DFT results

At the PBEsol level, Ru2MoNb3 (space group No. 123) ((001) in-plane biaxial strain of +2%, no out-of-plane cell relaxation) shows a mean density of states in a window of roughly ±0.2 eV centred on E_F of 0.822 states/eV per atom, an energy relative to the unstrained structure of 19.71 meV per atom and an average in-plane stress (tensile positive) of 10.37 GPa.

At the PBEsol level, Ir4Zn3Si (space group I4/mmm) shows a mean density of states in a window of roughly ±0.2 eV centred on E_F of 0.243 states/eV per atom, a Voigt–Reuss–Hill shear modulus of 108.3 GPa, a Hill-averaged Young's modulus of 284.5 GPa, an elastic stiffness constant C11 of 414.6 GPa, an elastic stiffness constant C12 of 166.8 GPa and an elastic stiffness constant C13 of 190.7 GPa.

At the LAK level, RhPd (space group I41/amd) (+3% uniaxial strain along [001]) shows a mean density of states in a window of roughly ±0.2 eV centred on E_F of 1.660 states/eV per atom and a ⟨v_F⟩ of 3.073 10⁵ m/s.

At the BLYP level, Zr7AlN2 (space group Fm-3m) shows a mean density of states in a window of roughly ±0.2 eV centred on E_F of 0.933 states/eV per atom.

As measured, Np (Pnma) has a shear modulus of 82 GPa (polycrystal, 298 K, From ultrasonic shear speed), a Young's modulus of 200 GPa (polycrystal, 298 K, From ultrasonic longitudinal and shear speeds), a Poisson's ratio of 0.22 (polycrystal, 298 K, From ultrasonic longitudinal and shear speeds), a longitudinal speed of sound of 3.34 km/s (polycrystal, 298 K, Ultrasonic pulse overlap) and a transverse speed of sound of 2 km/s (polycrystal, 298 K, Ultrasonic pulse overlap). According to r2SCAN, alpha-Np has a mean density of states in a window of roughly ±0.2 eV centred on E_F of 2.087 states/eV per atom, a Voigt–Reuss–Hill shear modulus of 110.5 GPa, a Hill-averaged Young's modulus of 269.1 GPa, a Poisson's ratio (Voigt–Reuss–Hill average) of 0.218, a longitudinal wave speed c_L in a polycrystal of 3.760 km s⁻¹ and a v_t (polycrystal) of 2.259 km s⁻¹.

According to EV93, Ag3CoSc4 (space group No. 123) (+3.6% axial strain along [001] at fixed cross-section) has a mean density of states in a window of roughly ±0.2 eV centred on E_F of 0.847 states/eV per atom, a spin polarisation in the vicinity of the Fermi level of 2.92 % and a largest local magnetic moment (spin contribution) of 1.012 μ_B.

At the HSE06 level, V3B2 (space group No. 127) (under biaxial strain of -1.6% in the (001) plane) shows a mean density of states in a window of roughly ±0.2 eV centred on E_F of 0.195 states/eV per atom.

At the vdW-DF-C09 level, AuAg3LaSi2 (space group No. 38) (remark: doubtful: the k-mesh, or the interpolation on it, may be too coarse) shows a mean density of states in a window of roughly ±0.2 eV centred on E_F of 0.314 states/eV per atom.

According to optB88-vdW, Ni4Pt4RuFe (space group No. 99) has a mean density of states in a window of roughly ±0.2 eV centred on E_F of 1.444 states/eV per atom, a spin polarisation in the vicinity of the Fermi level of -35.26 % and a largest local magnetic moment (spin contribution) of 2.747 μ_B.

At the LAK level, U (space group No. 229) shows a mean density of states in a window of roughly ±0.2 eV centred on E_F of 3.055 states/eV per atom and a ⟨v_F⟩ of 3.742 10⁵ m/s.

According to r2SCAN, Co4FeMn5 (space group No. 123) (remark: doubtful) has a mean density of states in a window of roughly ±0.2 eV centred on E_F of 0.670 states/eV per atom, a spin polarisation in the vicinity of the Fermi level of 83.69 %, a Voigt–Reuss–Hill shear modulus of 105.6 GPa, a Hill-averaged Young's modulus of 262.6 GPa, an elastic stiffness constant C11 of 276.2 GPa and an elastic stiffness constant C12 of 119.8 GPa.

In the lab, TaC (B1, Fm-3m) shows a shear modulus of 220 GPa (300 K). In the lab, TaC (face-centered cubic, Fm-3m) shows a Young's modulus of 537 GPa. At the PBEsol level, WC-type TaC shows a mean density of states in a window of roughly ±0.2 eV centred on E_F of 0.813 states/eV per atom, a ⟨v_F⟩ of 3.738 10⁵ m/s, a Voigt–Reuss–Hill shear modulus of 147.0 GPa, a Hill-averaged Young's modulus of 380.9 GPa, an elastic stiffness constant C11 of 536.7 GPa and an elastic stiffness constant C12 of 182.8 GPa.

According to PBEsol, Ir2SrP2 (space group No. 139) (+3% axial strain along [110] at fixed cross-section) has a mean density of states in a window of roughly ±0.2 eV centred on E_F of 0.412 states/eV per atom, an energy relative to the unstrained structure of 14.73 meV per atom and a uniaxial tensile stress (negative in compression) of 8.114 GPa.

According to r2SCAN, Mg2Au2Ga (space group Immm) (+1% biaxial strain in the (010) plane) has a mean density of states in a window of roughly ±0.2 eV centred on E_F of 0.267 states/eV per atom, an energy relative to the unstrained structure of 1.309 meV per atom and an average in-plane stress (tensile positive) of 1.103 GPa.

At the PBEsol level, LaYSbBi (space group R3m) (+1% uniaxial strain along [11-20]) shows a mean density of states in a window of roughly ±0.2 eV centred on E_F of 0.164 states/eV per atom, a ⟨v_F⟩ of 6.020 10⁵ m/s, an energy relative to the unstrained structure of 0.593 meV per atom and a uniaxial tensile stress (negative in compression) of 0.594 GPa.

At the PBEsol level, GaCo2YCa (space group No. 44) shows a mean density of states in a window of roughly ±0.2 eV centred on E_F of 0.857 states/eV per atom, a Voigt–Reuss–Hill shear modulus of 36.70 GPa, a Hill-averaged Young's modulus of 96.87 GPa, a Poisson's ratio (Voigt–Reuss–Hill average) of 0.320, a longitudinal wave speed c_L in a polycrystal of 4.839 km s⁻¹ and a v_t (polycrystal) of 2.492 km s⁻¹.

According to r2SCAN, RuTa8 (space group No. 139) has a mean density of states in a window of roughly ±0.2 eV centred on E_F of 0.915 states/eV per atom.

At the r2SCAN level, AlSnMg6 (space group No. 123) shows a mean density of states in a window of roughly ±0.2 eV centred on E_F of 0.394 states/eV per atom, a Voigt–Reuss–Hill shear modulus of 26.28 GPa, a Hill-averaged Young's modulus of 66.89 GPa, an elastic stiffness constant C11 of 85.86 GPa, an elastic stiffness constant C12 of 27.81 GPa and an elastic stiffness constant C13 of 31.20 GPa.

According to PBEsol, In5CuPd4 (space group No. 156) (with the lattice vectors of Ag4CuIn5) (remark: doubtful: a control may not isolate what it is meant to, or may not be quite as described) has a mean density of states in a window of roughly ±0.2 eV centred on E_F of 0.457 states/eV per atom.

At the HSE06 level, LaSi2 (space group No. 141) (lattice fixed to that of CmSi2) (remark: doubtful: it relaxed to a cell whose proportions differ from the given one's by over 8%) shows a mean density of states in a window of roughly ±0.2 eV centred on E_F of 0.335 states/eV per atom.

According to HSE06, Ag4BaSb2 (space group No. 166) has a mean density of states in a window of roughly ±0.2 eV centred on E_F of 0.102 states/eV per atom.

At the HISS level, Ag2BaSi (space group No. 160) (with the lattice vectors of BaCu2Si) shows a mean density of states in a window of roughly ±0.2 eV centred on E_F of 0.475 states/eV per atom and a ⟨v_F⟩ of 5.455 10⁵ m/s.

According to PBEsol, WNiP (space group P-62m) (-3.6% uniaxial strain along [0001]) has a mean density of states in a window of roughly ±0.2 eV centred on E_F of 0.682 states/eV per atom, an energy relative to the unstrained structure of 9.903 meV per atom and a uniaxial tensile stress (negative in compression) of -6.331 GPa.

According to HLE17, In2Au2Sb (space group No. 156) has a mean density of states in a window of roughly ±0.2 eV centred on E_F of 0.389 states/eV per atom.